Computed values

Within HSE06 hybrid DFT, Fe$_{6}$In$_{2}$N in P4/mmm is found to have a theoretical band gap of 0.00 eV.
As measured, unstrained YNi4B (P6/mmm) has a band gap of 0 eV (a metal, no gap). YNi4B in P6/mmm (+1% biaxial strain in the (0001) plane) was studied in DFT (PBEsol), where its theoretical band gap equals 0.00 eV.